Simulation summary

compound & symmetry & system & measured & theory & remark & result \\
\hline
BeO & P42/mnm & (100) surface, 11.5 Å film & - & Tersoff (force field) & - & E$_{surf}$ 0.08 J/m² \\
Al$_2$NP & R3m, No. 160 & - & - & RPBE & doubtful: it includes the strain energy of another functional's geometry & E$_f$ -0.56 eV/atom \\
2H ε-gallium selenide & - & two-dimensional crystal, 1-layer & GaSe (P-6m2): ionisation energy = 5.4 eV (ultraviolet photoemission in ultrahigh vacuum) & MS2 & - & E$_{vac}$ − E$_{VBM}$ 6.08 eV \\
Mg2CdZnS4 & R-3m & (11-20) surface, 7.4 Å film & - & LAK & doubtful: it includes the strain energy of another functional's geometry & E$_{surf}$ 0.65 J/m² \\
Ti$_8$C$_5$ & R$\bar{3}$m, No. 166 & $\mathrm{P_{C}}$ center (site 2 of 3), 1 of 10 replaced & - & r2SCAN meta-GGA & - & electronic DOS in a window of about ±0.4 eV centered on the Fermi energy 0.466 states/eV per atom \\
zinc-blende SiGe & F-43m & (110) surface, 5.9 Å film, hydrogen-capped & - & HSE06@PBE & - & CBM depth below vacuum 2.88 eV \\
TiNbCN & R3m, No. 160 & neutral $\mathrm{V_{C}}$ center, simulation box of 28 atoms & - & DFT (PBEsol) & - & average outward displacement of the defect's nearest neighbors 0.121 angstrom; maximum host-atom displacement Δr$_{max}$ 0.154 angstrom \\
ordered Hf$_{0.5}$Zr$_{0.5}$Ge$_{0.5}$Si$_{0.5}$O$_4$ & Pm, No. 6 & - & - & SevenNet-l3i5+D3(BJ) (machine-learned potential) & - & Voigt–Reuss–Hill shear modulus 107.9 GPa; VRH-averaged elastic modulus E 279.4 GPa; ω$_{max}$(Γ) of the simulation cell 844.2 cm⁻¹; ν$_H$ 0.295; polycrystalline longitudinal sound velocity 7.595 km s⁻¹; v$_t$ (polycrystal) 4.096 km s⁻¹ \\
TaGe2 & - & (0001) film, about 9 Å thick, with Al for the outermost Ge & - & DFT (PBEsol) & - & E$_{vac}$ − E$_F$ 4.24 eV \\
Ti2Si3C5 & P3m1 & Sc substituting for Ti (site 1 of 2), 1 in 6 & - & DFT (PBE) & - & substitution energy E$_{sub}$ 1.34 eV \\
B$_6$N$_3$As$_2$P & P31m, No. 157 & - & - & DFT (PBE) & - & volume 9.5 Å³ per atom \\
TiFeSb & - & (110) film, about 8 Å thick, with Mn for the outermost Ti & - & DFT-LDA & - & electronic DOS in a window of about ±0.2 eV centered on the Fermi energy 0.962 states/eV per atom; spin polarization near E$_F$ -0.12 %; maximum local spin moment 2.827 μ_B \\
Ca3SiO & Imma & N substituting for O, 25% N & - & DFT (PBEsol) & - & cell parameter a 6.623 angstrom; b-axis length 9.312 angstrom; lattice parameter c 6.623 angstrom; average of the 6 shortest interatomic distances from the doping site 2.315 angstrom; relative change in volume per atom 1.197 % \\
OsPt$_4$ & R$\bar{3}$m, No. 166 & - & - & r2SCAN meta-GGA & - & electronic DOS in a window of about ±0.4 eV centered on the Fermi energy 1.087 states/eV per atom \\
indium bismuthide (InBi) & P4/nmm, No. 129 & - & - & revPBE & doubtful & electronic DOS in a window of about ±0.2 eV centered on the Fermi energy 0.264 states/eV per atom \\
Nb2Mo2CN3 & P3m1 & - & - & DFT (PBEsol) & - & electronic DOS in a window of about ±0.4 eV centered on the Fermi energy 0.281 states/eV per atom \\